* cubic LiAl₅O₈ in P4₃32: HSE theoretical direct band gap 7.46 eV
* hexagonal ErCuSi in P6₃/mmc: r²SCAN (remark: 4f moments left out) net spin moment 0.00 Bohr magnetons per atom
* RbBiO2 in C2/c, neutral O vacancy: r²SCAN total magnetic moment difference (cell with one vacancy minus perfect cell) 0.00 μ_B
* monoclinic YSc₃O₆ in P2₁/m: G₀W₀@r²SCAN (with r²SCAN's spin-orbit coupling added) theoretical lowest direct G₀W₀ quasiparticle gap including SOC 4.90 eV, theoretical direct QP gap minus fundamental QP gap (G_0W_0, SOC included) 0.00 eV
* monoclinic hafnium tungstate (HfW₂O₈) in C2/c, gap: HSE06, wavelength: 589, thickness: 500: r²SCAN with independent particles and HSE06's gap, at 589 nm refractive index at 589 nm (for photon energies below the direct gap) 2.12, birefringence at 589 nm (if below the direct band gap) 0.142
* orthorhombic BaGdCuSe₃ in Cmcm: HSE theoretical bandgap 1.77 eV [observed: band gap 1.96 eV (diffuse reflectance)]
* rhombohedral Y₅Zr₃N₈ in R-3m, Si interstitial defect: r²SCAN difference in total cell magnetic moment (with minus without one interstitial Si atom) 0.00 μ_B
* tetragonal NdNi₂Ge₂ in I4/mmm, (103) facet, slab: large: the study of adsorption in BEEF-vdW (on RPBE's structures) BEEF-vdW ensemble spread of the H* binding energy 0.07 eV, BEEF-vdW ensemble spread of the S* binding energy 0.15 eV, BEEF-vdW error estimate for the adsorption energy of hydrogen relative to that of sulfur 0.15 eV
* alpha-magnesium sulfate: r²SCAN average volume per atom 11.0 Å³/atom [observed: volume 11.03 Å³/atom (300 K, diffraction)]
* trigonal Li₂SrSe₂ in P-3m1: r²SCAN high-frequency dielectric constant ε_∞ (r2SCAN) 4.37
* monoclinic AgCdInS₃ in Cm: a search for surface states (r²SCAN+rVV10) theoretical in-gap extent of unoccupied surface states below the bulk CBM 0.00 eV, theoretical intrusion of filled surface bands into the bulk gap 0.00 eV, theoretical total extent of surface states into the band gap 0.00 eV
* FeCo3Al2 in P4/mmm, (102) surface: r²SCAN work function φ 4.42 eV